First-principles data

With vdW-DF-cx, we obtain for full-Heusler Ni2MnSn a V/N of 13.4 A^3/atom. Experimentally, it has a volume of 13.91 Å³/atom (diffraction).

Calculations on Rb3Nb2AsSe11 (space group Cc) with RPBE yield a V/N of 36.2 A^3/atom. Experimentally, it has a volume of 29.12 Å³/atom (diffraction).

With revTPSS, we obtain for orthorhombic PdSe2 (space group Pbca) (remark: the same as without the splitting, since it is a metal in revTPSS) a highest vibrational frequency at Γ including longitudinal-transverse optical splitting of 256 cm^-1.

Calculations on tetragonal TlInSe2 (space group I4/mcm) with HSE06+D3 yield a ΔEf of -0.62 eV per atom.

Calculations on manganese bismuth telluride (Bi2MnTe4) (space group R-3m, #166) with vdW-DF-cx yield a V/N of 30.8 A^3/atom. When it is measured, the volume is 31.69 Å³/atom (diffraction).

Calculations on aluminium iodide (AlI3) (space group P21/c, #14) with optB86b-vdW yield a lattice parameter a of 9.565 Å, a length of lattice vector b of 6.012 Å, a c of 11.863 Å and a lattice angle β of 107.90 deg.

With r2SCAN, we obtain for titanium oxybromide (TiOBr) (space group Pmmn, #59) a ΔEf of -2.41 eV per atom.

Calculations on Cs1 Ge1 Se4 Sm1 (space group P212121, #19) (structure relaxed with r2SCAN+rVV10) with LC-ωPBE (remark: 4f levels left out) yield a calculated Eg^dir of 7.32 eV. In the lab, it shows a band gap of 2.2 eV.

With RPA, we obtain for fluorite cadmium fluoride (space group Fm-3m, #225) (at the r²SCAN equilibrium geometry) an incompressibility of 118 GPa. Experiment gives CdF2 (Fm-3m) a bulk modulus of 106 GPa.

With HSE06, we obtain for lanthanum magnesium titanate (La2MgTiO6) (space group P21/c, #14) a calculated band gap of 5.00 eV.

With r2SCAN+D3, we obtain for rutile SnO2 (space group P42/mnm) a V/N of 12.0 A^3/atom. When SnO2 (P42/mnm) is measured, the volume is 11.92 Å³/atom (diffraction).

With vdW-DF2, we obtain for monoclinic tungsten(VI) oxide (space group P21/c, #14) (remark: it relaxed far from the starting structure) a lattice parameter a of 7.522 Å, a length of lattice vector b of 7.714 Å, a c of 10.846 Å and a lattice angle β of 133.14 deg. As measured, it has a = 7.297, b = 7.528, c = 7.68 Å (monoclinic, powder, P21/n setting, XRD Rietveld refinement, on the paper's own axes).

Calculations on B2 cesium chloride with MS2 yield a compressional wave velocity vp of 2.79 km/s, a S-wave velocity VS of 1.60 km/s and a TD of 160 K. When it is measured, the longitudinal speed of sound is 2.82 km/s (CsCl type, 286 K, Hill average from single-crystal constants, ultrasonic pulse), the transverse speed of sound is 1.576 km/s (CsCl type, 293 K, Hill average from single-crystal constants, ultrasonic pulse) and the Debye temperature is 166 K.

With PBEsol, we obtain for Ti2Ga (space group P63/mmc) a lattice parameter a of 4.475 Å and a c of 5.387 Å. Experimentally, Ti2Ga (P63/mmc) has a = 4.51, c = 5.5 Å (Ni2In type, approximate composition, X-ray diffraction).

Calculations on V2CAs MAX phase with HSEsol yield a lattice parameter a of 3.061 Å and a c of 11.071 Å. Experimentally, V2CAs (P63/mmc) has a = 3.11, c = 11.3 Å (MAX phase).

With PBE+D3, Reuss's bound, as under hydrostatic pressure, we obtain for barium manganese fluoride (BaMnF4) (space group Cmc21, #36) an incompressibility of 51 GPa.

Calculations on C2 Ce1 Ni1 (space group Amm2, #38) with r2SCAN+rVV10 yield a spin magnetic moment of Ce of 0.73 Bohr magnetons. Experiment gives it an ordered moment of 0.25 μB (orthorhombic C2 Ce1 Ni1 type, for Ce, neutron diffraction).

With rVV10, we obtain for LaB4 (space group P4/mbm) a ΔEf of -0.53 eV per atom.

Calculations on Ba2 O15 P5 Rb1 (space group Pc, #7) with PBE yield a calculated Eg^dir of 5.21 eV.

With vdW-DF-cx, we obtain for LFP (LiFePO4) (space group Pnma, #62) a spin magnetic moment of Fe of 3.29 Bohr magnetons. Measurements on LiFePO4 (Pnma) find an ordered moment of 4.09 μB (for Fe).

Calculations on zabuyelite (lithium carbonate) (space group C2/c, #15) with PBE yield a lattice parameter a of 8.363 Å, a length of lattice vector b of 5.011 Å, a c of 6.348 Å and a lattice angle β of 114.01 deg. Measurements on it find a = 8.361, b = 4.977, c = 6.196 Å (298 K, neutron powder diffraction, on the paper's own axes).

With RPBE, we obtain for 6H-Ba3ZnSb2O9 a lattice parameter a of 5.996 Å and a c of 14.866 Å. Experimentally, Ba3ZnSb2O9 (P63/mmc) has a = 5.854, c = 14.45 Å (diffraction).

With PBE, we obtain for Cu3SbSe4 (space group I-42m) a lattice parameter a of 5.732 Å and a c of 11.414 Å. In the lab, it shows a = 5.654, c = 11.256 Å (tetragonal).

Calculations on zinc-blende copper(I) bromide with r2SCAN+rVV10 yield an effective isotropic shear modulus μ of 10.5 GPa, an orientation-averaged Young's modulus of 29.6 GPa, an isotropic Poisson's ratio of 0.408, an elastic stiffness c11 of 61.0 GPa, an elastic stiffness c12 of 49.7 GPa and an elastic stiffness c13 of 49.7 GPa. When CuBr (F-43m) is measured, the C11 is 43.5 GPa and the C12 is 34.9 GPa.